Formula	Space group	Case	Functional	Remark	Result	measured
GdRhIn5	P4/mmm, no. 123	-	DFT (PBEsol)	-	magnetization M 0.98 μB per atom	-
Ti2PbC MAX phase	-	ε_biax = -0.75% in the (0001) plane	DFT (PBEsol)	-	(0001) out-of-plane strain 0.401 %	-
Li2FeCoO4	R-3m, no. 166	-	PET-OMat-S (machine-learned potential)	-	relative energy vs. the C2/m polymorph -11.69 meV atom⁻¹	-
Ca3ZrHf2O9	P4/mmm	-	DFT (PBEsol)	-	lowest zone-center optical phonon frequency (negative if imaginary) -172.6 cm-1	-
MgSnO3	C2/m, no. 12	-	DFT (PBEsol)	-	electron band mass 0.28 m_0	-
Ti2CuAl	Cmmm, no. 65	-	optB88-vdW	-	DOS near EF (about ±0.2 eV) 1.075 states/eV per atom; Fermi-surface average of vF 2.966 10⁵ m/s	-
Bi2Se2Te	-	free-standing 2D crystal	DFT (PBEsol)	without LO-TO splitting	top zone-centre optical mode 176 cm-1	-
In2Ga2AlN5	R-3m, no. 166	-	DFT (PBE)	-	computed min. direct gap 1.375 eV	-
Mn2Fe2CoNi3	P4mm, no. 99	-	PET-OMat-S (machine-learned potential)	-	formation energy from the elements -0.01 eV/atom	-
Sc2InB3N6	Amm2	-	PET-MAD-S 1.6 (machine-learned potential)	-	average volume per atom 10.4 Å³ per atom	-
L11 NiCu	R-3m	-0.8% uniaxial strain along [1-100]	DFT-LDA	-	Fermi-surface average of vF 3.708 10⁵ m/s; energy difference ΔE with respect to the unstrained lattice 0.745 meV atom⁻¹	-
K2WAgI6	Fm-3m, no. 225	-	PET-MAD-S 1.6 (machine-learned potential)	-	average volume per atom 37.9 Å³ per atom	-
Mn3AlC	Pm-3m, no. 221	-	DFT (PBEsol)	-	DOS near EF (about ±0.2 eV) 0.760 states/eV per atom; near-EF spin polarization -41.36 %; largest single-site spin moment (m_max) 1.260 Bohr magnetons	ordered moment 1.25 μB (perovskite type, for Mn)
GaB2N2P	P3m1, no. 156	10 GPa	PW91	-	hole eff. mass (directional harmonic avg.) 0.374 m_0	-
CuSn4	Ccce, no. 68	-	DFT-LDA	-	formation energy from the elements 0.08 eV/atom	-
TaMoRhCo	Pmmm	at 7.5 GPa	r2SCAN meta-GGA	-	DOS near EF (about ±0.2 eV) 0.797 states/eV per atom; Fermi-surface average of vF 5.119 10⁵ m/s	-
CoGeTe2	C2/m, no. 12	-	RPBE	-	computed band-gap energy 0.00 eV	-
Al4SeS3	P-6m2, no. 187	-	PBE+D3(BJ)	-	volumetric mass density 2.651 g cm⁻³; mean nearest-neighbour distance 2.348 Å; cell parameter a 3.592 Å; lattice constant c 31.73 Å	-
Ta2NbCN2	Pm	-	PET-OMat-S (machine-learned potential)	-	formation energy from the elements -0.86 eV/atom	-
Fe2AsBr	P-6m2, no. 187	15 GPa	DFT (PBEsol)	-	cell parameter a 3.424 Å; lattice constant c 5.352 Å; volumetric mass density 8.143 g cm⁻³; mean nearest-neighbour distance 2.349 Å; shortest Br–X distance (X in the first shell) 2.473 Å; maximum distance from Br to its first-shell neighbors 2.473 Å	-
InAlP2	P-4m2	-	RPBE	-	computed min. direct gap 1.573 eV	Al0.5In0.5P (alloy, F-43m): smallest direct gap 2.61 eV (film, 6e+17 carriers per cm³, p-type cladding layer in laser structure, photoreflectance)
Cd4SiS6	Cc, no. 9	-	PET-OMat-S+D3(BJ) (machine-learned potential)	-	formation energy from the elements -0.73 eV/atom	-
WMoS2Se2	P-6m2	-0.5% biaxial strain in the (0001) plane	GFN1-xTB (tight binding)	doubtful: it relaxed to a cell whose proportions differ from the given one's by over 8%	lowest zone-center optical phonon frequency (negative if imaginary) 24.50 cm-1	-
NiMn	P-6m2, no. 187	-	r²SCAN+rVV10	not the ground state; doubtful	average volume per atom 10.3 Å³ per atom	NiMn (P4/mmm): volume 11.89 Å³/atom (diffraction)